First-principles data

La₃SbN₂ (Pmmn) | DFT (r2SCAN) | bulk modulus 69 GPa
CdIn₄P₄Se (R3m) | DFT (r2SCAN) | bulk modulus 65 GPa
BaCaFeN2 (C2/m) | DFT (r2SCAN) | bulk modulus 57 GPa
MnGaAl (Amm2) | DFT (r2SCAN) | bulk modulus 93 GPa
aluminium oxide (Pbcn) | DFT (r2SCAN) | bulk modulus 256 GPa [measured: Al2O3 (phase not stated): bulk modulus = 254 GPa (298 K, adiabatic)]
calcium boride (Pm-3m) | DFT (r2SCAN) | bulk modulus 155 GPa [measured: bulk modulus = 170 GPa (powder, synchrotron XRD in a diamond anvil cell at room temperature)]
NiAuSb₄ (P2₁/c) | DFT (r2SCAN) | bulk modulus 89 GPa
Mn4Fe3Ga2 (P-1) | DFT (r2SCAN) | bulk modulus 104 GPa
Li7NbO6 (R3) | DFT (r2SCAN) | bulk modulus 102 GPa
Nb₁₄S₅ (Pnma) | DFT (r2SCAN) | bulk modulus 196 GPa
CaPt (R-3m) | r2SCAN+rVV10 | bulk modulus 41 GPa
Fe₂AlB₂ (Cmmm) | DFT (r2SCAN) | bulk modulus 231 GPa [measured: bulk modulus = 162.4 GPa (298 K, mechanical resonance)]
ZrCoAs (Pnma) | DFT (r2SCAN) | bulk modulus 168 GPa
Y₃AlN (Pm-3m) | r2SCAN+rVV10 | bulk modulus 95 GPa
TaNiSi (Pnma) | r2SCAN+rVV10 | bulk modulus 243 GPa
MnPt₅Ge (P4/mmm) | DFT (r2SCAN) | bulk modulus 211 GPa
Sr₃Sb₂O (Cmcm) | r2SCAN+rVV10 | bulk modulus 42 GPa
Cu2SiTeS2 (Imm2) | r2SCAN+rVV10 | bulk modulus 79 GPa
dicobalt nitride (P4/mmm) | DFT (r2SCAN) | bulk modulus 205 GPa
Mg₂Ir₅AlB₂ (P4/mbm) | DFT (r2SCAN) | bulk modulus 234 GPa
Ca₃C₃Cl₂ (Cmcm) | r2SCAN+rVV10 | bulk modulus 65 GPa
La8Ir24Ga15As (Cmm2) | DFT (r2SCAN) | bulk modulus 184 GPa
Ti₁₁HgB₂₄ (R-3m) | DFT (r2SCAN) | bulk modulus 247 GPa
Mg3NF3 (Pm-3m) | DFT (r2SCAN) | bulk modulus 120 GPa
PdAg₂₄Sn₇ (Imm2) | DFT (r2SCAN) | bulk modulus 92 GPa
AgC₂O₂ (P2₁/c) | r2SCAN+rVV10 | bulk modulus 43 GPa
Y₆GeS₄ (Cmcm) | r2SCAN+rVV10 | bulk modulus 88 GPa
AgMgInSe₃ (P-4) | r2SCAN+rVV10 | bulk modulus 52 GPa
CaAl2O4 (P4122) | DFT (r2SCAN) | bulk modulus 189 GPa
Ti₃VN (P2/m) | DFT (r2SCAN) | bulk modulus 148 GPa
ordered Hf₀.₅Zr₀.₅ (P4/mmm), without spin polarization | DFT (r2SCAN) | bulk modulus 97 GPa
Cu3TiS4 (P-43m) | DFT (r2SCAN) | bulk modulus 39 GPa